Crystal & Symmetry & Case & Functional & Remark & Calculated E_g [eV] & lab value \\
\hline
SrPt₂AlGe & P4/nmm, #129 & fixed SrPt₂SnGe cell & r2SCAN meta-GGA & - & 0.00 & - \\
Zr₄N₃ & Cmmm, #65 & fixed Ti₄N₃ cell & DFT (PBEsol) & - & 0.00 & - \\
HfPtNi4 & F-43m & - & vdW-DF2 & - & 0.00 & - \\
KAsNb₂O₆ & Amm2, #38 & P = 6 GPa & DFT (PBEsol) & - & 0.00 & - \\
Nb₂Mo₂S₇Se & P3m1, #156 & - & r²SCAN+rVV10 & - & 0.00 & - \\
Bi2Te3 & R-3m & at 1 GPa & SCAN & - & 0.00 & Bi2Te3 (rhombohedral tetradymite, R-3m) at ambient pressure: band gap 0.13 eV (earlier experiments) \\
GaVO₄ & Cmmm, #65 & fixed GaTaO₄ cell & TASK & - & 0.95 & - \\
AuCl3 & P21/c & - & evGW0@PBEsol & - & 3.22 & - \\
C₆H₆N₂O₂Te & P-1, #2 & (001)-plane biaxial strain: +1% & DD-r²SCANH & - & 4.22 & - \\
Ti₂Ir₃CuSi₄ & P-4m2, #115 & - & HSEsol & - & 0.00 & - \\
AgTlGeF₆ & F-43m, #216 & - & DFT-LDA & - & 2.70 & - \\
Mn₄FePtPd₄ & P4mm, #99 & - & PBEsol+SOC & not the ground state & 0.00 & - \\